Calculated properties

CoIrSi4 (#166) / DFT-LDA / cell volume per atom: 14 Å³/atom
LaY3O4Br2I2 (#107) / rVV10 / cell volume per atom: 23 Å³/atom
K2PbGeBr6 (R3), at 3 GPa / PET-MAD-S 1.6 (machine-learned potential) (remark: doubtful) / cell volume per atom: 31 Å³/atom
Ga3AlSb4 (Amm2), -1.2% uniaxial strain along [001] / PET-OMAD-S (machine-learned potential) / cell volume per atom: 29 Å³/atom
CoNiAgCu (#25) / GGA-PBEsol / cell volume per atom: 12 Å³/atom
MnCu4In (#216) / r²SCAN / cell volume per atom: 14 Å³/atom
W2N (Pmmn) / MS-B86bl / cell volume per atom: 12 Å³/atom
TaV2SiC4 (P3m1), +1% biaxial strain in the (10-10) plane / r²SCAN+SOC / cell volume per atom: 12 Å³/atom
Zn7S6Se (#160) / PET-OMAD-S+D3(BJ) (machine-learned potential) / cell volume per atom: 19 Å³/atom
BaLaScHfO6 (R3) / OFR2 / cell volume per atom: 15 Å³/atom
V3Al (#123) / GGA-PBEsol / cell volume per atom: 14 Å³/atom
Cu2ZnCl4 (#111) / DFT-LDA / cell volume per atom: 20 Å³/atom
AcAg2BS4 (#23) / GGA-PBEsol / cell volume per atom: 19 Å³/atom
Hg3ZnS4 (#215) / GGA-PBEsol / cell volume per atom: 24 Å³/atom
alpha-Sb2Te3, -0.8% uniaxial strain along [1-100] / optB88-vdW / cell volume per atom: 33 Å³/atom; vs expt.: unstrained Sb2Te3 (R-3m): volume 31.97 Å³/atom (302 K, diffraction)
AlCu (P6/mmm), -1.2% uniaxial strain along [1-100] / HSE / cell volume per atom: 15 Å³/atom; vs expt.: unstrained AlCu (C2/m): volume 14.03 Å³/atom (diffraction)